First-principles data

| compound | symmetry | case | functional | remark | result | lab value |
|---|---|---|---|---|---|---|
| B27 TiSi(010) surface | - | 9.1-Å-thick slab | PET-OMat-S (machine-learned potential) | - | γ_surf 1.86 J/m2 | - |
| As4 In5 Sb1 | #8 | substitutional Pb impurity at the In site (Pb_In) (site 1 of 5), Pb doping level: 20% | DFT (PBEsol) | - | cell parameter a 14.79 Å; unit-cell edge length b 4.416 Å; c-axis length 10.87 Å; average of the 4 shortest interatomic distances from the doping site 2.801 Å; volume change per atom 4.652 % | - |
| Co1 Rh1 | #187 | neutral antisite Rh on the Co sublattice (Rh_Co), +2% biaxial (0001) strain, 36-atom supercell, Co-rich conditions | PET-OMat-S (machine-learned potential) | - | ΔE_f -0.07 eV | - |
| Ge3 Si8 Sn1 | #8 | - | GFN1-xTB (tight binding) | - | compression modulus 78 GPa | - |
| Au1 In1 Sn1(10-11) surface | #166 | 8.0-Å-thick slab | r2SCAN meta-GGA | - | workfunction 4.20 eV | - |
| O4 Si1 Sn1 | #20 | neutral vacancy on the O sublattice (V_O) (site 2 of 2), supercell size: 24 atoms, reference: pure elements | SevenNet-l3i5+D3(BJ) (machine-learned potential) | - | ΔE_f 3.78 eV | - |
| Ba1 O6 Sr1 Ti2 | #225 | - | PBEsol+U | doubtful: the cell and its end members may not have kept one structure | mixing energy relative to SrTiO3 and BaTiO3 in the I4/mcm structure 6.830 meV atom⁻¹ | - |
| Au1 Co1 Cu1 Pt1 | #25 | - | SevenNet-0 (machine-learned potential) | - | compression modulus 155 GPa | - |
| CuSe2 | Pnnm | (100) surface, 15.0 Å film | DFT (PBEsol) | - | γ_surf 0.53 J/m2 | - |
| C | #166 | - | rev-vdW-DF2 | - | cell parameter a 2.465 Å; c-axis length 20.43 Å; volumetric mass density 2.226 g/cm^3; mean distance to the closest neighbouring atom 1.423 Å; average spacing between adjacent layers 3.406 Å | C (graphite, P63/mmc): density 2.26 g/cm³ (298 K) |
| Ba2 Pt3 Sb3 Sr1(10-10) surface | #155 | 6.8-Å-thick slab | r2SCAN meta-GGA | doubtful: it includes the strain energy of another functional's geometry | γ_surf 0.73 J/m2 | - |
| α-Gd | - | - | WC | doubtful | density of states within about 0.2 eV of the Fermi energy 2.072 states/eV per atom; spin polarisation of the electronic states near the Fermi level -37.42 % | - |
| Mg7ZnS8 | Cmmm | Bi substituting for Mg (site 1 of 4), 1 in 21 | r2SCAN meta-GGA | - | cell parameter a 7.397 Å; unit-cell edge length b 10.47 Å; c-axis length 7.398 Å; average of the 6 shortest interatomic distances from the doping site 2.724 Å; volume change per atom 2.660 % | - |
| alpha-Ti | #194 | substitutional Zr (Zr_Ti), 1 in every 36 substituted | PBE+rVV10L | doubtful: it includes the strain energy of another functional's geometry | substitution energy 0.22 eV | - |
| Ge1 Ni2 Si1 | - | slab model of the (001) surface, roughly 12 angstroms thick, using the ordered phase's crystallographic axes, outermost germanium atoms replaced by tin | WC | - | density of states within about 0.2 eV of the Fermi energy 0.427 states/eV per atom | - |
| Li2 Nb1 O6 Ta1(11-20) surface | #148 | 5.2-Å-thick slab | HSE06@PBE | - | calculated minimum direct energy gap 5.387 eV | - |
| Cd1 Pb1 Pt1(100) surface | #129 | 9.5-Å-thick slab | DFT (PBE) | - | workfunction 4.02 eV | - |
| Te2 W1 | - | free-standing 2D crystal | HSEsol | - | ionization potential (IP) 5.11 eV | - |
| Al1 In1 N2(010) surface | #26 | 11.6-Å-thick slab | PBE0@PBE | - | ionization potential (IP) 6.34 eV | - |
| Al4 C5 Hf1 Zr1 | #160 | substitutional B impurity at the C site (B_C) (site 4 of 5), 1 in every 15 substituted | SevenNet-l3i5 (machine-learned potential) | - | substitution energy 1.44 eV | - |
| Mg3Zn2O5 | R-3m | neutral O vacancy (next to 6 Mg), 40-atom cell, from the pure elements | DFT (PBEsol) | - | ΔE_f 6.83 eV | - |
| In1 Te1 | #225 | - | DFT-LDA | - | volume per atom 28.7 Å3/atom | volume 29.22 Å³/atom (diffraction) |
| Sb2Se2Te | R3m | sheet, 1 layer | r²SCAN+D3(BJ) | doubtful | ionization potential (IP) 5.61 eV | - |
| Ni1 Pd1 | #166 | - | MEAM (force field) | - | volume per atom 13.2 Å3/atom | - |